Calculated properties

When Al3GaAs4 (P-43m) (+4.5% isotropic strain within the (111) plane) is calculated with DFT (PBEsol) (remark: doubtful: it includes the strain energy of another functional's geometry), the energy relative to the unstrained cell is 52.83 meV/atom.
We ran DFT (PBE) on Hf3CrCo5Ni3 (R3m) and found that its volume is 13.2 Å³ per atom.
When Au2Cu2In3Sn (Pmm2) (-0.5% isotropic strain within the (001) plane) is calculated with r2SCAN meta-GGA, the volume is 19.4 Å³ per atom.
We ran DFT (PBE) on Zn2STe (P3m1) (at 1 GPa) (remark: without LO-TO splitting) and found that its highest zone-center phonon frequency is 288 cm⁻¹.
When tin(IV) oxide (P4_2/mnm) (cell parameters taken from TiO2) is calculated with DFT (PBEsol) (remark: doubtful), the static dielectric constant is 12.6. In the lab, unstrained SnO2 (P42/mnm) shows a static permittivity of 9 (ceramic).
We ran PET-OMat-S (machine-learned potential) on Ti2CGe MAX phase (P63/mmc) and found that its formation energy is -0.84 eV per atom.
We ran DFT (PBEsol) on divanadium pentoxide (Cmmm) and found that its formation energy is -2.19 eV per atom. Experiment gives V2O5 (Pmmn) a formation enthalpy of -1558 kJ/mol (298 K).
When YNbSi2 (Pmc2_1) is calculated with PET-OMAD-S (machine-learned potential), the formation energy is -0.70 eV per atom.
We ran rigid-ion Morse (force field) on Ca3ZrTi2O9 (P4/mmm) and found that its volume is 12.4 Å³ per atom.
We ran DFT (PBEsol) on gold (Im-3m) and found that its mean Fermi velocity is 14.06 10⁵ m/s and its energy relative to the fcc structure is 25.43 meV/atom.
When PbCaZr2O6 (P4/mmm) is calculated with MACE-MPA-0 (machine-learned potential) (remark: without LO-TO splitting), the highest zone-center phonon frequency is 784 cm⁻¹.
When hcp Ru (P63/mmc) (-0.5% biaxial strain in the (0001) plane) is calculated with GFN1-xTB (tight binding), the volume is 13.9 Å³ per atom. In the lab, unstrained Ru (P63/mmc) shows a volume of 13.55 Å³/atom (diffraction).
When CsCl-type YAg is calculated with r2SCAN meta-GGA, the bulk modulus is 72 GPa. When it is measured, the bulk modulus is 70.1 GPa (single crystal, from measured single-crystal elastic constants).
When V6PN2 (P312) is calculated with PET-OMAD-S (machine-learned potential), the shear modulus (Hill average) is 98.47 GPa, the Young's modulus (Hill average) is 257.4 GPa, the elastic constant C11 is 327.2 GPa, the elastic constant C12 is 157.4 GPa, the elastic constant C13 is 170.8 GPa and the elastic constant C33 is 351.9 GPa.
We ran DFT (PBE) on HfSnO4 (Cmmm) and found that its volume is 12.7 Å³ per atom.
When anatase titanium(IV) oxide (+3% shear deformation between [100] and [001]) is calculated with rigid-ion Morse (force field), the lowest optical phonon at the zone centre (negative if imaginary) is 257.6 cm⁻¹.
When TiWSi4 (F222) (-1.6% biaxial strain in the (001) plane) is calculated with DFT (PBE), the calculated band gap is 0.00 eV.
We ran GFN1-xTB (tight binding) on In2PAs (P-4m2) (+6.75% shear deformation between [001] and [100]) and found that its lowest optical phonon at the zone centre (negative if imaginary) is 33.53 cm⁻¹.
We ran DFT-LDA on simple cubic elemental antimony (initially R-3m) (remark: doubtful) and found that its density of states within about 0.4 eV of the Fermi level is 0.483 states/eV per atom.
When Pb3Ti2SnO9 (P4/mmm) (at 3 GPa) is calculated with DFT (PBEsol) (remark: doubtful), the hole mass (harmonic mean over directions) is 0.456 m_e.
We ran DFT (PBE) on KCo2Hg9 (P6/mmm) (-2% uniaxial strain along [1-100]) and found that its density of states within about 0.4 eV of the Fermi level is 0.727 states/eV per atom, its spin polarisation near the Fermi level is -46.63 %, its largest spin moment on one atom is 1.310 μB, its energy relative to the unstrained cell is 0.818 meV/atom and its uniaxial stress, positive in tension is -0.504 GPa.
We ran B3PW91 on HfPtSn (F-43m) and found that its calculated smallest direct gap is 2.999 eV.
When Y8NiIn3 (P63mc) is calculated with DFT (PBE), the lattice constant a is 10.46 Å and the lattice constant c is 6.976 Å.
When MgZnSe2 (P3m1) (P3m1 site ordering, fraction of unlike pairs = 12%) is calculated with MACE-MPA-0+D3(BJ) (machine-learned potential), the energy relative to the P3m1 order with 25% unlike pairs is -3.150 meV/atom.